First-principles data

| formula | space group | case | lab value | functional | remark | result |
|---|---|---|---|---|---|---|
| YInB2N4 | Cm | - | - | MACE-MPA-0 (machine-learned potential) | - | V/N 12.6 Å^3/atom |
| CaH₂ (calcium hydride) | Fm-3m | 3 GPa | - | AM05 | - | lowest q = 0 optical phonon frequency ν_opt (minus sign if imaginary) 737.0 cm⁻¹ |
| Fe₃Co₂Ni | P4/mmm | - | - | DFT-PBE | - | magnetization M 2.05 μ_B/atom |
| Fe₃Ni₂ | P4/mmm | (100) biaxial strain, ε = +1.5% | unstrained Fe0.6Ni0.4 (alloy, Fm-3m): ordered moment = 2.44 μB (polycrystal, for Fe, 298 K, disordered, neutron scattering) | DFT-PBE | - | density of electronic states g(E) within roughly 0.2 eV on either side of the Fermi level 0.705 states/eV per atom; spin polarisation of the electronic states near the Fermi level -44.43 %; highest spin moment of any atom 2.673 μ_B; average in-plane stress (tensile positive) 5.614 GPa |
| Cd₂SeTe | R-3m | - | - | DFT-PBEsol | - | volumetric mass density 7.279 g/cm3; average nearest-neighbour interatomic distance 2.875 Å; lattice constant a 4.085 Å; lattice parameter c 20.43 Å; Cd-site bond length averaged over the 6 nearest neighbours 2.910 Å |
| CdSnS₃ | R3m | [1-100] axis strained uniaxially by -3% | - | PBE+D3(BJ) | doubtful | first-shell S bond distance (max.) 3.134 Å |
| SnSiO₄ | P2₁ | - | - | DFT-PBE | - | formation energy from the elements -1.98 eV per atom |
| AlN (aluminum nitride) | - | (0001) biaxial strain, ε = +0.75% | unstrained AlN (P63mc): electronic permittivity = 4.6; unstrained AlN (wurtzite, P63mc): refractive index = 2.2 (300 K) | r2SCAN+D3(BJ) | - | lowest q = 0 optical phonon frequency ν_opt (minus sign if imaginary) 252.2 cm⁻¹; average ε∞ 4.202; long-wavelength refractive index n∞ averaged over polarisation directions 2.050; Δn (ne − no) 0.044 |
| Sb₄SeS | P3m1 | - | - | r2SCAN+rVV10 | doubtful | density of electronic states g(E) within roughly 0.4 eV on either side of the Fermi level 0.425 states/eV per atom |
| In₂GeSiO₇ | Cm | - | - | MACE-MPA-0 (machine-learned potential) | - | V/N 12.9 Å^3/atom |
| Ta₃AlC₂ | P6₃/mmc | [0001] axis strained uniaxially by -1.5% | unstrained Ta3AlC2 (P63/mmc): a = 3.1, c = 19.2 Å (293 K, diffraction), density = 12.2 g/cm³ (theoretical density from lattice parameters) | DFT-r2SCAN | - | lattice constant a 3.101 Å; lattice parameter c 18.92 Å; volumetric mass density 12.52 g/cm3; average nearest-neighbour interatomic distance 2.296 Å; d_min(Al–first shell) 2.819 Å; first-shell Al bond distance (max.) 3.101 Å |
| HfCrN₂ | P-3m1 | - | - | WC | - | density of electronic states g(E) within roughly 0.2 eV on either side of the Fermi level 0.336 states/eV per atom; mean Fermi velocity ⟨vF⟩ 3.476 10⁵ m/s; spin polarisation of the electronic states near the Fermi level 27.25 %; highest spin moment of any atom 2.161 μ_B |
| Cd₃Mg₄S₄Se₃ | R3m | under biaxial strain of +2.4% in the (11-20) plane, other dimensions fixed | - | PET-OMat-S (machine-learned potential) | - | strain energy per atom 10.12 meV atom⁻¹; average in-plane stress (tensile positive) 2.475 GPa |
| KNO₂ (potassium nitrite) | Imm2 | - | KNO2 (monoclinic, Cm): density = 1.915 g/cm³ | DFT-PBEsol | - | volumetric mass density 1.918 g/cm3; average nearest-neighbour interatomic distance 1.644 Å; lattice constant a 4.071 Å; unit-cell edge length b 5.793 Å; lattice parameter c 6.250 Å; K-site bond length averaged over the 7 nearest neighbours 2.820 Å |
| Ru₂Cl₃Br₃ | Amm2 | (001) biaxial strain, ε = +2.4% | - | rVV10 | - | V/N 25.4 Å^3/atom |
| Li₂PNO₂ | Cmc2₁ | - | - | DFT-PBE | - | reciprocal of the direction-averaged inverse hole effective mass 4.949 m0 |
| WSSe | P-6m2 | P-6m2 order with 35% unlike pairs | WSSe (alloy, P63/mmc): optical gap = 1.77 eV (1 layer, micro-photoluminescence peak) | DFT (LDA) | - | calculated smallest direct gap 0.453 eV |
| GeSnS₂Se₂ | - | 2D sheet, biaxially strained in plane by +2.4% | - | DFT-PBEsol | - | reciprocal of the direction-averaged inverse hole effective mass 0.373 m0; strain energy per atom 11.67 meV atom⁻¹; avg. in-plane σ2D (tension > 0) 2.054 N/m |
| KMg₇ | P-6m2 | - | - | DFT-PBEsol | - | V/N 26.0 Å^3/atom |
| ZrS₂ (zirconium disulfide) | - | 2D sheet | - | DFT (LDA) | without LO-TO splitting | highest optical phonon frequency at Γ 349 cm⁻¹ |
| IrMo2Al | P4/mmm | - | - | PET-OMat-S (machine-learned potential) | - | formation energy from the elements -0.22 eV per atom |
| MgSb2O6 | P42/mnm | - | optical gap = 4.3 eV (powder, optical) | PBE+D3(BJ) | - | calculated bandgap 1.28 eV |
| A15 V3As | Pm-3n | +1.5% biaxial strain in the (110) plane | - | DFT-r2SCAN | without LO-TO splitting | highest optical phonon frequency at Γ 309 cm⁻¹ |
| Sr₆Ru₂ZnO₁₂ | C2/m | (001) biaxial strain, ε = +1.5% | - | DFT-PBE | - | strain energy per atom 3.291 meV atom⁻¹; average in-plane stress (tensile positive) 2.597 GPa |